Calculated properties

We ran r2SCAN+rVV10 on hcp Mg (space group P63/mmc) (no spin) and found that its volume is 22.5 Å³ per atom. Measurements on Mg (P63/mmc) find a volume of 23.24 Å³/atom (diffraction).

We ran r²SCAN on CrB-type titanium monoboride and found that its volume is 10.6 Å³ per atom. As measured, TiB (Pnma) has a volume of 10.67 Å³/atom (diffraction).

We ran r2SCAN+rVV10 on MgPdF6 (space group R-3, rhombohedral) and found that its volume is 11.6 Å³ per atom. In experiments on it, the volume is 12.06 Å³/atom (diffraction).

When RbCuPdSe5 (space group P21/m) is calculated with r2SCAN+rVV10, the volume is 25.0 Å³ per atom.

We ran r2SCAN+U on La15LuCu16O48 (space group R3, rhombohedral) and found that its volume is 11.5 Å³ per atom.

When Pd16B3 (space group C2/c, monoclinic) is calculated with r²SCAN, the volume is 13.9 Å³ per atom.

We ran r2SCAN+rVV10 on Cd2Si2AsP3 (space group C2, monoclinic) and found that its volume is 21.7 Å³ per atom.

We ran r2SCAN+rVV10 on In2GeTe (space group I-42d, tetragonal) and found that its volume is 32.2 Å³ per atom.

We ran r2SCAN+rVV10 on In2AsTe (space group P4/mmm, tetragonal) and found that its volume is 26.0 Å³ per atom.

When CdZrF6 (space group R-3) (no spin) is calculated with r2SCAN+rVV10, the volume is 15.0 Å³ per atom.

We ran r2SCAN+rVV10 on Al2SnTe (space group I-42d) and found that its volume is 30.0 Å³ per atom.

When Ba2ThO4 (space group Pbam, orthorhombic) is calculated with HSE, the volume is 19.2 Å³ per atom.

When Nb27F (space group I4/mmm, tetragonal) (without spin polarization) is calculated with r²SCAN, the volume is 17.8 Å³ per atom.

We ran r²SCAN on Mn5Os3 (space group Amm2, orthorhombic) (without spin polarization) and found that its volume is 11.9 Å³ per atom.

When gallium arsenide is calculated with r2SCAN+rVV10, the volume is 22.5 Å³ per atom. Experiment gives GaAs (F-43m) a volume of 22.59 Å³/atom (diffraction).

We ran r²SCAN on Rb3Sn4 (space group Immm, orthorhombic) and found that its volume is 42.9 Å³ per atom.

We ran r²SCAN on RbCu2TaTe4 (space group Ama2) and found that its volume is 32.1 Å³ per atom.

When Zr36F (space group P-6m2, hexagonal) (without spin polarization) is calculated with r²SCAN, the volume is 23.1 Å³ per atom.

When tetragonal double perovskite Sr2CdWO6 (space group I4/m) is calculated with HSE, the volume is 13.6 Å³ per atom.

We ran r2SCAN+U on K2FeF5 (space group Pnma, orthorhombic) and found that its volume is 14.9 Å³ per atom. In experiments on it, the volume is 15.15 Å³/atom (296 K, diffraction).

We ran HSE on MgIrO4 (space group P21/c) and found that its volume is 10.8 Å³ per atom.

We ran vdW-DF-cx on K2MgGeTe4 (space group I-42m) and found that its volume is 32.2 Å³ per atom.

When Ag2Al2Sn2Se7 (space group P1, triclinic) (without spin polarization) is calculated with r²SCAN, the volume is 28.4 Å³ per atom.

We ran HSE on AlGeO3 (space group P-31m, trigonal) and found that its volume is 11.6 Å³ per atom.